First-principles data

crystal, space group, theory, bulk modulus [GPa], measured
O4 Sb1 Tl1, "P2_1/c, no. 14", r2SCAN meta-GGA, 152, -
Na2ZnGeO4, Pna21, r2SCAN meta-GGA, 74, -
Gd1 Li2 N3 Si1, "C2/m, no. 12", r2SCAN meta-GGA, 86, -
Ga6 Na4 Pt7, "Im-3m, no. 229", r2SCAN meta-GGA, 109, -
Ce2ZrO6, C2/c, r2SCAN meta-GGA, 139, -
Bi2UO6 (bismuth uranate), "P-3m1, no. 164", r2SCAN meta-GGA, 161, -
Co1 Ru1 Te4, "P2_1/c, no. 14", r2SCAN meta-GGA, 84, -
Mg3 Mo3 O8, "P2_1, no. 4", r2SCAN+U, 150, -
Al16 Mg13, "I-43m, no. 217", r2SCAN meta-GGA, 56, -
Bi1 La2 S1, "R-3m, no. 166", r2SCAN+rVV10, 67, -
LaB6 (lanthanum hexaboride), "Pm-3m, no. 221", r2SCAN meta-GGA, 181, bulk modulus = 173 GPa (CaB6 type)
1T-vanadium(IV) selenide, "P-3m1, no. 164", r2SCAN+rVV10, 39, "bulk modulus = 46.5 GPa (1T trigonal, 300 K, high-pressure powder x-ray diffraction)"
BaY2MnO5, Pnma, r2SCAN+U, 132, -
BaMgSi, P4/nmm, GGA-PBEsol, 37, -
beta-chromium orthophosphate, -, r2SCAN meta-GGA, 134, -
Al2 Ga1 Se3, "P6_3/mcm, no. 193", r2SCAN+D4, 29, -
Ga1 Mg1 Rh2, "P4/mmm, no. 123", r2SCAN meta-GGA, 162, -
Ba3 Mo3 O20 Rb2 Re2, "I4_1/a, no. 88", r2SCAN meta-GGA, 45, -
Ca3 Hf4 O12 Sr1, "Pmc2_1, no. 26", r2SCAN meta-GGA, 168, -
Cs2Sr3Ti4O11F2, Fmm2, r2SCAN+rVV10, 82, -
Mg9In14GeS32, R3m, r2SCAN meta-GGA, 71, -
Rh2 Sc1 Te2 Y1, "P-4m2, no. 115", r2SCAN+rVV10, 116, -
Al2 Fe1 Rh1, "I4/mmm, no. 139", r2SCAN meta-GGA, 169, -
Fe1 Ni2 Zn1, "P4/mmm, no. 123", r2SCAN meta-GGA, 176, -
CuB2O4, I-42d, r2SCAN meta-GGA, 190, -
Ba2 Ge3 Pd1, "P6/mmm, no. 191", r2SCAN meta-GGA, 54, -
Al2 N1 Zr6, "Fm-3m, no. 225", r2SCAN meta-GGA, 122, -
K2 Mg1 Ni1 O7 Si2, "P312, no. 149", r2SCAN+U, 131, -
As36 Ga18 In16 Mn1 Si1, "Pm, no. 6", r2SCAN+rVV10, 67, -
Al5 Cs1 Ir8 Pt4 Sc9 Te2, "Pmmm, no. 47", r2SCAN meta-GGA, 81, -
Co1 Fe4 Mo5 O30 Sr10, "P-1, no. 2", r2SCAN+U, 142, -
Cd1 Fe1 Pt2, "P4/mmm, no. 123", r2SCAN meta-GGA, 180, -